Crystal  Space group  System  Theory  Remark  Result  experiment
Hf2S3Se  P-3m1  -  rVV10  -  cell volume per atom 23.5 Å3/atom  -
LaNiAuGa  No. 160  -  hybrid DFT (HSE06)  -  theoretical bandgap energy 0.00 eV  -
LiHgBr3  No. 12  under biaxial strain of -1% in the (001) plane  r²SCAN+D3(BJ)  -  cell volume per atom 28.5 Å3/atom  -
rock-salt SnTe  No. 225  -2.25% strain applied along the [001] axis  DFT (LDA)  -  lowest q = 0 optical phonon frequency ν_opt (minus sign if imaginary) 31.21 cm⁻¹  -
SrSiN2  I-42d  -  hybrid DFT (HSE06)  -  ρ_calc 4.561 g/cm³; average nearest-neighbor distance 1.965 Å; cell parameter a 5.402 Å; unit-cell edge length c 7.172 Å; avg. NN distance at the Sr site (4 neighbors) 2.602 Å  -
zinc-blende SiGe  No. 216  under biaxial strain of +2.4% in the (110) plane  Tersoff (force field)  -  cell volume per atom 22.0 Å3/atom  -
Mg2STe  No. 156  at 4 GPa  DFT (r2SCAN)  without LO-TO splitting  highest-frequency Γ mode without LO–TO splitting 384 cm⁻¹  -
Ba2CuAu  No. 160  -  TM  doubtful: the cell isn't fully relaxed  cell volume per atom 36.4 Å3/atom  -
FeAl  Pm-3m  -  OFR2  -  magnetic moment 0.34 μB/atom  -
Ga5AlAs2Sb4  P3m1  -  hybrid DFT (HSE06)  -  heat of formation -0.29 eV per atom  -
ZrNbP  I4/mmm  -  DFT (r2SCAN)  -  D(E) averaged from about 0.2 eV below to about 0.2 eV above EF 0.495 states/eV per atom  -
C11b FeAl2  -  -  DFT (r2SCAN)  -  elastic modulus C33 239.3 GPa; elastic modulus C44 191.3 GPa; νH 0.183; polycrystalline longitudinal sound velocity 8.361 km s⁻¹; transverse acoustic velocity vT in polycrystalline form 5.209 km s⁻¹; Debye temperature from elastic constants 738.0 K  -
Cs2SeF2Cl4  No. 139  -  DFT (LDA)  -  electron effective mass m* 0.57 m0  -
β-WO3  No. 60  at 9 GPa  hybrid DFT (HSE06)  without LO-TO splitting  highest-frequency Γ mode without LO–TO splitting 1125 cm⁻¹  -
W2IrPt  No. 123  -  DFT (LDA)  -  bulk modulus 365 GPa  -
Mg3BN3  No. 123  under biaxial strain of -1% in the (001) plane  rVV10  -  energy relative to the unstrained structure 2.120 meV atom⁻¹; average in-plane stress (tensile positive) -2.864 GPa  -
Y4LaAl5  No. 123  -  PET-OMat-S (machine-learned potential)  -  bulk modulus 61 GPa  -
ScAuAg  No. 107  -  BEEF-vdW  -  theoretical bandgap energy 0.00 eV  -
PbSi2CGe2  P3m1  -  DFT-PBEsol  -  bulk modulus 80 GPa  -
NbAs2  No. 12  under biaxial strain of -1.5% in the (100) plane  PET-OMat-S (machine-learned potential)  without LO-TO splitting  highest-frequency Γ mode without LO–TO splitting 271 cm⁻¹  unstrained NbAs2 (monoclinic, C2/m): highest zone-centre phonon 300 cm⁻¹ (single crystal, 10 K, polarized Raman scattering)
GaB3N3As  No. 160  constrained to the AlB3N3As lattice  DFT-PBEsol  without LO-TO splitting  highest-frequency Γ mode without LO–TO splitting 1163 cm⁻¹  -
K2Cd2SnTe4  No. 12  -  PET-MAD-S 1.6 (machine-learned potential)  -  Voigt–Reuss–Hill shear modulus 10.78 GPa; Young's modulus (Voigt–Reuss–Hill average) 27.45 GPa; νH 0.274; polycrystalline longitudinal sound velocity 2.658 km s⁻¹; transverse acoustic velocity vT in polycrystalline form 1.484 km s⁻¹; Debye temperature from elastic constants 150.2 K  -
Al2CO  P-4m2  -  hybrid DFT (HSE06)  -  theoretical bandgap energy 1.95 eV  -
KMg4Bi3  No. 123  -  MGGAC  -  electron effective mass m* 0.40 m0  -
PbSbNO2  No. 46  -  revPBE0  -  theoretical bandgap energy 1.21 eV  -
Ga7NAs6  No. 160  -  PET-OMat-S (machine-learned potential)  -  elastic modulus C44 31.51 GPa; νH 0.299; empirically predicted hardness HV 4.377 GPa; polycrystalline longitudinal sound velocity 4.447 km s⁻¹; transverse acoustic velocity vT in polycrystalline form 2.380 km s⁻¹; Debye temperature from elastic constants 282.2 K  -
palmierite-type Ba3Nb2O8  -  under biaxial strain of -1% in the (10-10) plane  DFT-PBEsol  -  lowest q = 0 optical phonon frequency ν_opt (minus sign if imaginary) -60.00 cm⁻¹; average high-frequency dielectric constant 3.906; long-wavelength index of refraction (isotropic average) 1.976  -
NaLi2BiBr6  R3  -  hybrid DFT (HSE06)  -  lowest q = 0 optical phonon frequency ν_opt (minus sign if imaginary) 42.79 cm⁻¹  -
B3AlP3As  No. 38  at 4.5 GPa  hybrid DFT (HSE06)  without LO-TO splitting  highest-frequency Γ mode without LO–TO splitting 744 cm⁻¹  -
SrPtGe3  No. 107  -  PET-OMat-S (machine-learned potential)  -  heat of formation -0.63 eV per atom  -
PtAu  No. 194  -  DFT-PBEsol  -  cell volume per atom 16.0 Å3/atom  -
TiO  No. 187  -  BEEF-vdW  -  D(E) averaged from about 0.4 eV below to about 0.4 eV above EF 0.111 states/eV per atom  -